{"compound": "Zr-Cr-Al compound ZrCrAl₆", "space_group": "P4/mmm, #123", "method": "DFT-r2SCAN", "remark": "doubtful", "lowest optical phonon at the zone centre (negative if imaginary) [cm⁻¹]": 151.7}
{"compound": "Ce-Pt-In compound CePt₄In", "space_group": "F4̄3m, #216", "system": "biaxially strained by +2% in the (001) plane, cell otherwise fixed", "method": "DFT-PBEsol", "remark": "doubtful: the average over energy may be far from the value at the Fermi level itself, and can even change the other way", "density of states within about 0.2 eV of the Fermi level [states/eV per atom]": 0.886}
{"compound": "GeHfO₃", "space_group": "Pm3̄m, #221", "system": "at 12 GPa", "method": "BLYP", "calculated band gap [eV]": 1.58}
{"compound": "NbMnNiAl", "space_group": "F-43m", "method": "DFT-r2SCAN", "density [g/cm³]": 7.359, "mean distance to the nearest neighbour [Å]": 2.577, "lattice constant a [Å]": 5.951, "mean distance from the Ni site to its 8 nearest neighbours [Å]": 2.577}
{"compound": "tungsten titanium molybdenum telluride WTiMo₂Te₈", "space_group": "Imm2, #44", "method": "rev-vdW-DF2", "density of states within about 0.4 eV of the Fermi level [states/eV per atom]": 0.458}
{"compound": "PbMg5Se4Te2", "space_group": "P3m1", "method": "DFT-HSE06", "volume [Å³ per atom]": 30.6}
{"compound": "Sc8AsPBi6", "space_group": "Immm", "method": "DFT-r2SCAN", "lattice constant a [Å]": 8.241, "lattice constant b [Å]": 8.343, "lattice constant c [Å]": 11.73, "density [g/cm³]": 7.081, "mean distance to the nearest neighbour [Å]": 2.857, "shortest distance from Bi to its first shell of neighbours [Å]": 2.935}
{"compound": "GaB₃N₂P₂", "system": "two-dimensional structure, uniaxially strained in-plane by +1%, normal to a shortest lattice vector", "method": "DFT-HSE06", "remark": "doubtful", "ionization potential [eV]": 5.76}
{"compound": "Ag₃AsSe₃", "space_group": "R3c, #161", "system": "under biaxial strain of -0.75% in the (0001) plane", "method": "DFT-r2SCAN", "lattice constant a [Å]": 11.29, "lattice constant c [Å]": 9.093, "density [g/cm³]": 6.313, "mean distance to the nearest neighbour [Å]": 2.483, "shortest distance from Ag to its first shell of neighbours [Å]": 2.551, "longest distance from Ag to its first shell of neighbours [Å]": 2.845, "expt.": "unstrained Ag3AsSe3 (R3c): a = 11.299, c = 8.759 Å (diffraction)"}
{"compound": "Hf-Ti-Al compound Hf₄TiAl₃", "space_group": "Fmmm, #69", "system": "under biaxial strain of +1.5% in the (001) plane", "method": "DFT-r2SCAN", "longest distance from Ti to its first shell of neighbours [Å]": 3.124, "strain normal to the (001) plane [%]": -1.544}
{"compound": "silicon dioxide (SiO₂)", "space_group": "P6₂22, #180", "system": "under uniaxial strain of -1.2% in the [0001] direction", "method": "evGW@r2SCAN", "calculated smallest direct gap [eV]": 10.04, "expt.": "unstrained SiO2 (P42/mnm): optical gap 8.75 eV (single crystal, 290 K, optical absorption threshold)"}
{"compound": "lanthanum platinum lead silicide LaPtPb₂Si", "space_group": "I4mm, #107", "method": "rev-vdW-DF2", "elastic constant C33 [GPa]": 84.85, "elastic constant C44 [GPa]": 14.17, "Poisson's ratio (Hill average)": 0.397, "longitudinal speed of sound in a polycrystal [km/s]": 2.947, "transverse speed of sound in a polycrystal [km/s]": 1.219, "elastic Debye temperature [K]": 139.5}
{"compound": "Ti-Ni-Al compound Ti₆NiAl", "space_group": "Pm3̄, #200", "system": "under biaxial strain of -1% in the (001) plane", "method": "optPBE-vdW", "volume [Å³ per atom]": 15.7}
{"compound": "Sn₃GeO₈", "space_group": "Pmmm, #47", "method": "PET-OMat-S+D3(BJ) (machine-learned potential)", "volume [Å³ per atom]": 11.7}
{"compound": "C20H12N4S4", "space_group": "C2/c", "system": "at 1 GPa", "method": "HSE06+D3(BJ)", "calculated band gap [eV]": 1.82}
{"compound": "TiZrCN", "space_group": "P4/mmm, #123", "method": "DFT (LDA)", "volume [Å³ per atom]": 10.7}